Simulation summary

We ran PBE on the (11-20) surface of CoAgSi4 (space group R-3m) (7.6 Å film) and found that its computed band gap is 0.0 eV.
When intermetallic SrAlGa₃ (space group I4̄m2) is calculated with rev-vdW-DF2, the computed band gap is 0.0 eV.
We ran PBE0@PBE on an anticotunnite Rb₂S(010) slab (7.6 Å slab) and found that its computed band gap is 2.9 eV.
We ran vdW-DF-cx on an intermetallic AlCu(112̄0) slab (space group P6̄m2) (6.9 Å slab) and found that its computed band gap is 0.0 eV. In experiments on bulk AlCu (C2/m), the band gap is 0 eV (metallic, no gap).
We ran PBE on a nanosheet of Hf₂SnS₃O₃ and found that its computed band gap is 1.3 eV.
We ran PBE on Pb₃SnTeS₃ (space group P4/mmm) and found that its computed band gap is 0.0 eV.
When the (100) surface of AlNbO4 (space group Cmmm) (9.5 Å film) is calculated with LDA, the computed band gap is 0.0 eV.
We ran PBEsol on a Pb₄SnSeTe₄(112̄0) slab (space group R3m) (6.8 Å slab) and found that its computed band gap is 0.4 eV.
We ran PBE+D3(BJ) on InGaSeTe (space group P3m1) (remark: doubtful: the gap is so narrow that the bands may be crossed or inverted) and found that its computed band gap is 0.1 eV.
When a beta-cristobalite SiO₂(110) slab (space group I4̄2d) (7.1 Å slab) is calculated with PBE0@PBE, the computed band gap is 6.2 eV. In the lab, bulk SiO2 (phase not stated) shows a band gap of 9.0 eV (300 K).
When a NbSi₂C₃(112̄0) slab (space group P3m1) (7.9 Å slab) is calculated with PBEsol, the computed band gap is 0.0 eV.
When the (010) surface of monoclinic NaOH (space group P21/m) (8.4 Å film) is calculated with LDA, the computed band gap is 2.7 eV.
We ran PBE0@PBE on a LiSi₂N₃(110) slab (space group Cmc2₁) (9.2 Å slab) and found that its computed band gap is 5.7 eV. Experiment gives bulk LiSi2N3 (Cmc21) a band gap of 6.4 eV (powder).
We ran PBEsol on a (010)-oriented surface of magnesium cadmium oxide Mg₄CdO₅ (space group Immm) (4.4 Å slab) and found that its computed band gap is 2.2 eV.
We ran LDA on a zinc-blende AlP(110) slab (7.7 Å slab) and found that its computed band gap is 1.3 eV. Experiment gives bulk AlP (F-43m) a band gap of 2.45 eV (300 K, indirect).
We ran HSE06@PBE on rock-salt MgS (space group Fm-3m) and found that its computed band gap is 3.8 eV.
When a GeSiO₄(010) slab (space group Cmmm) (6.1 Å slab) is calculated with HSE06@PBE, the computed band gap is 4.2 eV.
When a fcc Ir(001) slab (3.8 Å slab) is calculated with r2SCAN, the computed band gap is 0.0 eV. In the lab, bulk Ir (Fm-3m) shows a band gap of 0 eV (a metal, no gap).
When a vacancy-ordered double perovskite Rb₂PdCl₆(111) slab (space group Fm3̄m) (5.7 Å slab) is calculated with PBEsol, the computed band gap is 1.6 eV.
We ran r2SCAN on chalcopyrite-type LiPN₂ and found that its computed band gap is 4.4 eV.
When a SbAs(112̄0) slab (space group R3m) (6.1 Å slab) is calculated with LDA, the computed band gap is 0.2 eV. In experiments on bulk SbAs (R3m), the band gap is 0 eV (metallic, no gap).
We ran HSE06 on the (11-20) surface of InAlPAs (space group R3m) (8.2 Å film) and found that its computed band gap is 2.0 eV.
We ran TPSS on PdPt2Au2Ag (space group Amm2) and found that its computed band gap is 0.0 eV.
We ran PBE+D4 on zinc-blende InP (space group F4̄3m) and found that its computed band gap is 0.6 eV. In experiments on it, the band gap is 1.34 eV (298 K).
We ran PBEsol on a (112̄0)-oriented surface of gallium aluminum nitride GaAlN₂ (space group P3m1) (6.3 Å slab) and found that its computed band gap is 2.3 eV.
We ran LDA on an In₂AlP₂As(112̄0) slab (space group P3m1) (8.2 Å slab) and found that its computed band gap is 1.2 eV.
When the niobium tungsten sulfide NbW₃S₈ (space group Cm) is calculated with PBE+D3(BJ), the computed band gap is 0.0 eV.
When the (110) surface of rock-salt BaS (space group Fm-3m) (20.2 Å film) is calculated with revPBE+D3, the computed band gap is 1.9 eV. In experiments on bulk BaS (Fm-3m), the band gap is 3.81 eV (an indirect gap, at an unstated temperature).
When Ge₃Si₃N₈ (space group Imm2) is calculated with HSE06@PBE, the computed band gap is 3.4 eV.
When Bi₂Sb₂Se₃Te₃ (space group Cm) is calculated with LDA, the computed band gap is 0.2 eV.
When a nanosheet of As₂Si₃O₉ (space group P6₃/m) (1 layer thick) is calculated with HSE06, the computed band gap is 6.8 eV.
When InGaSSe (space group R3m) is calculated with HSE06@PBE, the computed band gap is 1.4 eV.